DFT results

We ran WC on YFe2O6 [P-31m] and found that its total magnetic moment per atom is 0.6 μ_B/atom.

When In2B2P3Sb [#160] is calculated with PET-MAD-S 1.6 (machine-learned potential), the Voigt–Reuss–Hill shear modulus is 42.47 GPa, the modulus of elasticity (Hill average) is 108.7 GPa, the C11 is 136.2 GPa, the C12 is 48.74 GPa, the C13 is 44.26 GPa and the C33 is 204.8 GPa.

We ran DFT (r2SCAN) on SnZr4C2Se [#187] and found that its density of electronic states g(E) within roughly 0.2 eV on either side of the Fermi level is 0.343 states/eV per atom.

We ran DFT (LDA) on Zn4CdS4Te [I4/m] and found that its calculated E_gap is 0.0 eV.

When C4Cl3CoO4Pb [#146] is calculated with rVV10, the C33 is 25.81 GPa, the C44 is 4.39 GPa and the Poisson's ratio (Voigt–Reuss–Hill average) is 0.313.

When Al2IrCoBe8 [#115] (at 3 gigapascals) is calculated with DFT (r2SCAN), the hole effective mass (harmonic mean over directions) is 0.302 m0 and the median optical transition energy E_med is 3.040 eV.

We ran mBEEF on PrRbSe2 [#166] (at 2 gigapascals) and found that its average Fermi velocity is 0.674 10⁵ m/s, its spin polarization ratio near the Fermi energy is 100 % and its largest local magnetic moment (spin contribution) is 1.952 μB.

When Zr8Zn4InGa3 [Immm] (-4.5% biaxial strain in the (010) plane) is calculated with DFT (r2SCAN), the longest Zr bond length in the first coordination shell is 3.040 Å and the out-of-plane strain normal to (010) is 5.796 %.

We ran PET-OMAD-S (machine-learned potential) on Sc4AsS4 [#12] and found that its bulk modulus is 68 GPa.

We ran DFT (r2SCAN) on GaZn2Pd4Mg [#65] and found that its volumetric mass density is 9.345 g/cm³, its average nearest-neighbour interatomic distance is 2.650 Å, its a-axis length is 5.798 Å, its b is 17.46 Å and its lattice parameter c is 6.850 Å.

When LaTeSe2O [#129] is calculated with DFT (r2SCAN), the density of electronic states g(E) within roughly 0.2 eV on either side of the Fermi level is 0.149 states/eV per atom.

We ran DFT (r2SCAN) on SnTi3 [#221] (at the lattice parameters of Sc3Sn) and found that its Debye temperature derived from elastic moduli is 306.6 K.

When C4S6 [#14] (at 6 gigapascals) is calculated with r2SCAN+D3(BJ), the hole effective mass (harmonic mean over directions) is 0.791 m0.

We ran MACE-MPA-0 (machine-learned potential) on UPt5Al2 [I4/mmm] (remark: without LO-TO splitting) and found that its highest phonon wavenumber at q = 0 (without LO–TO splitting) is 302 1/cm.

We ran DFT-PBEsol on BiIn2IrO8 [#65] ((001) biaxial strain, ε = -1.6%) and found that its mean atomic volume is 13 Å3/atom.

When MgIn2Se4 [P-42m] is calculated with SCAN (remark: doubtful: it includes the strain energy of another functional's geometry), the ΔHf is -0.9 eV/atom.

When SnIn2PbO6 [#148] is calculated with TM, the calculated min. direct gap is 2.032 eV.

When ScLuCs2Se4 [#166] is calculated with HSEsol, the calculated min. direct gap is 3.051 eV and the hole effective mass (harmonic mean over directions) is 0.395 m0.

When hcp Ar [#194] (at 4 gigapascals) is calculated with rVV10, the conduction-band effective mass is 0.46 m0. In experiments on Ar (solid, Fm-3m) at ambient pressure, the electron mass is 0.5 m_e (from Wannier series of Xe impurity, impurity exciton spectra).

We ran HSE12 on C4H6N2S3 [#14] (remark: doubtful) and found that its hole effective mass (harmonic mean over directions) is 4.610 m0.

We ran GW (G₀W₀@PBEsol) on rhombohedral double perovskite TaBiBa2O6 (at 2 gigapascals) and found that its calculated min. direct gap is 3.552 eV and its median optical transition energy E_med is 8.051 eV. Measurements on TaBiBa2O6 (R-3) find a band gap of 3.2 eV (film, 40 nm, optical absorption).

We ran r2SCAN+D3(BJ) on C6H4BrNO [#14] (at 6 gigapascals) and found that its conduction-band effective mass is 2.31 m0.

We ran DFT (LDA) on CuZn7 [#69] ((010) biaxial strain, ε = -4.5%) (remark: doubtful: the k-mesh, or the interpolation on it, may be too coarse) and found that its density of electronic states g(E) within roughly 0.2 eV on either side of the Fermi level is 0.273 states/eV per atom.

When SrIr2O6 [P-31m] (+0.75% uniaxial strain along [0001]) is calculated with DFT (r2SCAN), the avg. transverse strain εT is -0.132 %.